DFT results

## rhombohedral F₄₈Se₇Ta(112̄3) slab [#148]
r2SCAN+rVV10 results
remark: perhaps lowered by a distortion
surface energy: 0.07 J/m2

## rhombohedral Ag₈F₄₈ReV₇ [#148]
DFT (r2SCAN) results
remark: the magnetic order is undecided
largest atomic moment: 0.89 μB
magnetisation: 0.03 T
lead of parallel spins over the best other order: 0.0 meV per magnetic atom

## ilmenite-type BiNaO₃, neutral O vacancy defect, in the oxygen-rich limit
DFT (r2SCAN) results
defect formation energy: 1.59 eV

## VBr3 [R-3]
r2SCAN+rVV10 results
energy of formation: -1.16 eV/atom
experiment: formation enthalpy -433.5 kJ/mol, or -1.123 eV/atom (298 K)

## tetragonal CaCl₄Rb₂ [#139]
hybrid DFT (HSE06) results
computed band gap: 6.27 eV

## Al2SnO5 [C2/c]
r2SCAN+rVV10 results
density: 4.76 g/cm³
energy above competing phases: 403 meV/atom
cohesive energy: 5.59 eV/atom

## tetragonal Co₃FeGa₂ [#123]
DFT (r2SCAN) results
largest atomic moment: 3.07 μB
magnetisation: 0.87 T
size of the spin polarisation at Fermi level: 14 %
lead of parallel spins over the best other order: 18 meV per magnetic atom

## monoclinic MnO₈Sn₂Sr₂(311̄) slab [#12]
r2SCAN+U results
surface energy: 0.87 J/m2

## tetragonal O₅Sr₂Ti₂ [#123]
DFT (r2SCAN) results
volume: 13.1 Å³/atom

## Pb2InI5 [I4/mcm]
r2SCAN+rVV10 results
net moment: 0.00 μB/atom

## La3B2N3 [P2/m]
hybrid DFT (HSE06) results
energy of formation: -1.19 eV/atom

## triclinic Bi₁₂CoO₂₈Ta₃ [#1]
DFT (r2SCAN) results
density: 9.24 g/cm³
energy above competing phases: 41 meV/atom
cohesive energy: 4.78 eV/atom

## tetragonal ordered MgSn₀.₉₃₇₅Ge₀.₀₆₂₅P₂ [#82]
r2SCANh results
volume: 24.7 Å³/atom

## rhombohedral ordered MgSn₀.₉₃₇₅Ge₀.₀₆₂₅O₃ [#146]
r2SCANh results
computed band gap with spin-orbit coupling: 4.52 eV
density: 5.64 g/cm³
energy above competing phases: 18 meV/atom

## cubic Na₃SbTe₃(110) slab [#198]
r2SCAN+rVV10 results
surface energy: 0.34 J/m2

## cubic RhTa₃(110) slab [#223]
DFT (r2SCAN) results
surface energy: 3.11 J/m2

## monoclinic AsO₃Pr(001) slab [#11]
DFT (r2SCAN) results
surface energy: 0.61 J/m2

## L12 Ir₃Ta [#221]
DFT (r2SCAN) results
energy of formation: -0.75 eV/atom

## Y3NTe3 [P21/c]
hybrid DFT (HSE06) results
computed band gap: 1.84 eV

## monoclinic In₃S₆Y [#11]
DD-RSH-CAM with spin-orbit coupling results
computed band gap: 2.24 eV

## hexagonal BNb₅Si₃ [#193]
DFT (r2SCAN) results
net moment: 0.00 μB/atom

## chalcopyrite AgGaSe2 [I-42d]
r2SCANh results
computed least direct gap: 1.46 eV
computed band gap with spin-orbit coupling: 1.41 eV
density: 5.62 g/cm³
energy above competing phases: -55 meV/atom
experiment: band gap 1.76 eV (powder, room-temperature reflectance), band gap 1.7 eV (optical absorption edge), density 5.7 g/cm³ (chalcopyrite, 298 K)

## cubic AsIn₃₂P₃₁ [#215]
r2SCAN+rVV10 results
energy of formation: -0.35 eV/atom

## orthorhombic BaO₃Sr₂ [#71]
r2SCAN+rVV10 results
density: 5.45 g/cm³
energy above competing phases: 24 meV/atom
cohesive energy: 5.39 eV/atom